Computed values

r2SCAN run on anti-PbCl2-type Cs2Se, (001) slab, thickness t = 21.4 Å finished: surface formation energy = 0.2 J/m^2
PBE run on WTe2, selenium substitutional on tellurium in a sheet, 1 of 24 replaced finished: CBM depth below vacuum = 3.4 eV
PBEsol run on trigonal Hf5NbC6 in P-3m1, trigonal, neutral carbon vacancy (site 1 of 3), 48 atoms per supercell, pure elements as reference finished: energy of formation = 1.5 eV
PBE run on tetragonal Zr3TiO8 in I-42m, tetragonal, neutral titanium self-interstitial, 24 atoms per supercell, pure elements as reference (remark: doubtful: it includes the strain energy of another functional's geometry) finished: energy of formation = 1.6 eV
HSE06@PBE run on rhombohedral Si4Ge3Sn in R3m, rhombohedral finished: calculated maximum gap around the Fermi energy = 0.705 eV, calculated E_gap (HOMO-LUMO) = 0.705 eV
SevenNet-l3i5 (machine-learned potential) run on rhombohedral GaAl2InO6 in R3, rhombohedral finished: mean atomic volume = 10 Å³ per atom
PET-OMat-S (machine-learned potential) run on monoclinic Ca2ZnCoSi4O12 in C2, monoclinic finished: mean atomic volume = 12 Å³ per atom
LDA run on TiSnSe4 in P2/m finished: mean atomic volume = 23 Å³ per atom
PET-OMat-S (machine-learned potential) run on monoclinic AlInGa8Sb10 in Pm, monoclinic finished: mean atomic volume = 31 Å³ per atom
PW91 run on rock-salt HfN in Fm-3m, (001) surface, 4.5 Å film finished: calculated band gap = 0.0 eV; vs expt.: bulk HfN (Fm-3m): band gap 0 eV (a metal, no gap)
PBE0@PBE run on orthorhombic tridymite (SiO2) in C2221, (110) surface, 13.1 Å film finished: calculated smallest valence-to-conduction band gap at the same k-point = 4.696 eV; vs expt.: bulk SiO2 (P42/mnm): optical gap 8.75 eV (single crystal, 290 K, optical absorption threshold)
SevenNet-l3i5 (machine-learned potential) run on orthorhombic Ru2CoCu in Pmmm, orthorhombic, (110) slab, thickness t = 8.4 Å finished: surface formation energy = 2.0 J/m^2
PBE run on TaNb2CN2 in Immm, (001) surface, 4.7 Å film (remark: doubtful) finished: density of states within about 0.2 eV of the Fermi energy = 0.483 states/eV per atom
PBEsol run on tetragonal PtNiSi2 in P4mm, tetragonal (remark: doubtful: the average over energy may be far from the value at the Fermi level itself, and can even change the other way) finished: density of states within about 0.4 eV of the Fermi energy = 0.247 states/eV per atom
WC run on tetragonal Hf2ZrCN2 in I4mm, tetragonal, titanium substitutional on hafnium (next to 1 C and 5 N), 25% Ti-doped finished: density of states within about 0.4 eV of the Fermi energy = 0.288 states/eV per atom
HSE06@PBE run on monoclinic Bi2Sb2STeSe4 in Pm, monoclinic, atomically thin sheet, 1-layer-thick film finished: calculated band gap = 1.1 eV
MS2 run on tetragonal Ge2SiN4 in I-42d, tetragonal, antimony substitutional on germanium, 1 of 8 replaced finished: total magnetic moment per cell = 0.926 Bohr magnetons, maximum spin magnetic moment on a single atom = 0.163 Bohr magnetons
HSE06 run on SrCu2O2 in I41/amd, F substituting for O, 12.5% F finished: calculated E_gap (HOMO-LUMO) = 0.861 eV, total magnetic moment per cell = 0.999 Bohr magnetons, maximum spin magnetic moment on a single atom = 0.167 Bohr magnetons
vdW-DF-cx run on rhombohedral Al3GaO6 in R3, rhombohedral, lead substitutional on aluminum (site 2 of 3), 1 of 12 replaced finished: total magnetic moment per cell = 0.937 Bohr magnetons, maximum spin magnetic moment on a single atom = 0.249 Bohr magnetons
PBEsol run on AlTaO4 in C2/m, (001) surface, 18.4 Å film finished: CBM depth below vacuum = 3.1 eV
r2SCAN run on cubic YBi3Cl12 in Im-3m, cubic finished: mean atomic volume = 39 Å³ per atom
LDA run on trigonal In4Se3S in P3m1, trigonal finished: calculated maximum gap around the Fermi energy = 0.243 eV, calculated E_gap (HOMO-LUMO) = 0.243 eV
SCAN run on Ge2SSe, neutral S-on-Se antisite in a sheet, 32-atom cell finished: ionization potential (IP) = 4.9 eV
HSE06@PBE run on AlGa3As4 in Cm, (010) surface, 6.0 Å film finished: CBM depth below vacuum = 4.3 eV